First-principles data

Task: estimate the r2SCAN result for tetragonal NbAg<sub>2</sub>Au (space group I4/mmm).
Answer: N(E) within ~0.2 eV of E<sub>F</sub> 0.557 states/eV per atom, Fermi-surface average of v<sub>F</sub> 3.687 10⁵ m/s, modulus of rigidity (Hill average) 42.52 GPa, Young's modulus (Voigt–Reuss–Hill average) 116.9 GPa, elastic stiffness c11 205.6 GPa and elastic stiffness c12 119.0 GPa

Q: What does vdW-DF3-opt2 give for trigonal InScAl<sub>6</sub>N<sub>8</sub> (space group P3m1)?
A: The mean atomic volume is 11.6 A^3/atom.

Q: What does PBEsol give for PbHgSSe (space group P3m1) (remark: without LO-TO splitting)?
A: The highest Γ-point phonon frequency is 282 cm^-1.

Q: What does r2SCAN give for orthorhombic Ag<sub>10</sub>PtAu (space group Fmmm) ((100)-plane biaxial strain: -1.5%)?
A: The calculated band gap is 0.00 eV.

Q: What does WC give for cubic TiV<sub>2</sub>Mo (space group Fm-3m)?
A: The mean atomic volume is 14.4 A^3/atom.

Q: What does HSE06 give for tetragonal SrPd<sub>2</sub>Ge<sub>2</sub> (space group I4/mmm)?
A: The N(E) within ~0.2 eV of E<sub>F</sub> is 0.452 states/eV per atom.

Task: estimate the r2SCAN-L result for tetragonal Ta<sub>2</sub>TiMo<sub>3</sub> (space group P4/mmm).
Answer: heat of formation -0.12 eV atom⁻¹

Q: What does r2SCAN give for Mg2CuGaS4 (space group I-42m)?
A: The calculated minimum direct band gap is 2.072 eV.

Q: What does r2SCAN give for rhombohedral LiThNSe (space group R-3m) ([11-20], [1-100] shear strain component = +4.5%)?
A: The calculated band gap is 2.06 eV.

Q: What does PBEsol give for SrCa3Au4Sb4 (space group Fmm2)?
A: The mean atomic volume is 26.0 A^3/atom.

Task: estimate the SCAN+rVV10 result for tetragonal FrRbK<sub>2</sub>OBr<sub>2</sub> (space group I4mm).
Answer: heat of formation -1.75 eV atom⁻¹

Task: estimate the optB88-vdW result for CrB-type VB ((100)-plane biaxial strain: -1.2%).
Answer: N(E) within ~0.2 eV of E<sub>F</sub> 0.305 states/eV per atom, Fermi-surface average of v<sub>F</sub> 3.925 10⁵ m/s, strain energy per atom 5.135 meV/atom and mean in-plane stress (negative in compression) -7.710 GPa

Task: estimate the r2SCAN+SOC result for orthorhombic Cu<sub>2</sub>GeS<sub>3</sub> (space group Imm2) (-2.25% uniaxial strain parallel to [010]).
Answer: N(E) within ~0.2 eV of E<sub>F</sub> 0.071 states/eV per atom, strain energy per atom 3.285 meV/atom and uniaxial stress (tension positive) -2.537 GPa

Q: What does r2SCAN give for orthorhombic ordered BaS<sub>0.25</sub>Se<sub>0.75</sub> (space group Cmmm) ((100)-plane biaxial strain: -2.4%)?
A: The lowest zone-centre optic mode frequency (negative when imaginary) is 50.50 cm^-1, the average electronic part of the relative permittivity is 4.744 and the directionally averaged long-wavelength refractive index is 2.178.

Task: estimate the GLLB-SC result for trigonal Hg<sub>3</sub>Ga<sub>3</sub>Te<sub>2</sub>SeI<sub>3</sub> (space group P31m).
Answer: calculated band gap 1.42 eV

Task: estimate the LDA result for YTl2BiSeS3 (space group Pm) (remark: doubtful: it includes the strain energy of another functional's geometry).
Answer: heat of formation -0.96 eV atom⁻¹

Task: estimate the rVV10 result for rhombohedral ZnSe<sub>2</sub>C<sub>2</sub>O<sub>6</sub>F<sub>6</sub> (space group R-3).
Answer: heat of formation -1.13 eV atom⁻¹

Task: estimate the HSE06 result for orthorhombic Al<sub>2</sub>Sn<sub>2</sub>SeS<sub>3</sub> (space group Fmm2).
Answer: N(E) within ~0.4 eV of E<sub>F</sub> 0.255 states/eV per atom, highest phonon frequency at q = 0 for the cell used in the calculation 477.2 cm^-1 and mixing energy relative to AlSnS<sub>2</sub> and AlSnSe<sub>2</sub> in the I4/mcm structure -0.140 meV/atom

Q: What does MACE-MPA-0 (machine-learned potential) give for tetragonal Zr<sub>3</sub>NbAg<sub>2</sub> (space group P4/mmm)?
A: The lowest zone-centre optic mode frequency (negative when imaginary) is 62.37 cm^-1.

Task: estimate the r2SCAN result for CsBeAs (space group C2/m) (remark: doubtful).
Answer: directionally averaged hole effective mass (harmonic mean) 0.395 m_0

Task: estimate the rVV10 result for monoclinic Ga2Sb2SeSTe4 (space group P2/m, monoclinic).
Answer: modulus of rigidity (Hill average) 13.85 GPa, Young's modulus (Voigt–Reuss–Hill average) 36.67 GPa and VRH Poisson's ratio 0.324

Task: estimate the HSE06 result for hexagonal Zr<sub>3</sub>In<sub>3</sub>Al<sub>2</sub> (space group P-62m).
Answer: lowest zone-centre optic mode frequency (negative when imaginary) 79.87 cm^-1

Task: estimate the PBEsol result for tetragonal KBa<sub>2</sub>BiO (space group P4/mmm) (lattice fixed to that of KBa<sub>2</sub>SbO) (remark: doubtful: the gap is so narrow that the bands may be crossed or inverted).
Answer: calculated band gap 0.10 eV

Task: estimate the PBEsol result for tetragonal CaAlNbIr<sub>2</sub> (space group I-4m2).
Answer: lowest zone-centre optic mode frequency (negative when imaginary) 119.2 cm^-1, ρ<sub>ab</sub> (phonon-limited, 300 K) 51.07 uOhm cm, ρ<sub>ph</sub>(300 K) along c 43.73 uOhm cm, electron-phonon coupling parameter 0.493 and mean free path of electrons at room temperature 3.462 nm

Task: estimate the GAM result for orthorhombic BaS<sub>2</sub> (space group Immm) ((010) biaxial strain, ε<sub>∥</sub> = +3.6%, ε<sub>⊥</sub> = 0) (remark: without LO-TO splitting).
Answer: highest Γ-point phonon frequency 524 cm^-1
As measured, BaS2 (C2/c) has a highest zone-centre phonon of 474 cm⁻¹ (nanostructure, Raman).

Q: What does r2SCAN give for CsRb3C4N4 (space group Fmm2)?
A: The highest phonon frequency at q = 0 for the cell used in the calculation is 2138 cm^-1 and the mixing energy relative to RbCN and CsCN in the Pmmn structure is 1.964 meV/atom.

Task: estimate the PET-OMat-S (machine-learned potential) result for monoclinic K<sub>4</sub>H<sub>2</sub>ClBr (space group P2/m) ((001)-plane biaxial strain: +3%).
Answer: strain energy per atom 3.979 meV/atom and mean in-plane stress (negative in compression) 0.707 GPa

Q: What does MACE-MPA-0 (machine-learned potential) give for CuSeO3 (space group P21/m)?
A: The lowest zone-centre optic mode frequency (negative when imaginary) is -395.0 cm^-1.

Task: estimate the HSE06 result for TiGe (space group Pnma).
Answer: N(E) within ~0.2 eV of E<sub>F</sub> 0.187 states/eV per atom

Task: estimate the PBEsol result for trigonal Cd<sub>2</sub>Be<sub>2</sub>SSe<sub>3</sub> (space group P3m1).
Answer: bulk modulus 63 GPa

Task: estimate the r2SCAN result for tetragonal NiZn<sub>2</sub>Si (space group I4/mmm) (lattice fixed to that of NiCu<sub>2</sub>Si).
Answer: net magnetization 0.00 μB per atom

Task: estimate the LDA result for tetragonal ZnNi<sub>2</sub>Ga (space group P4/mmm) (remark: doubtful: it includes the strain energy of another functional's geometry).
Answer: heat of formation -0.38 eV atom⁻¹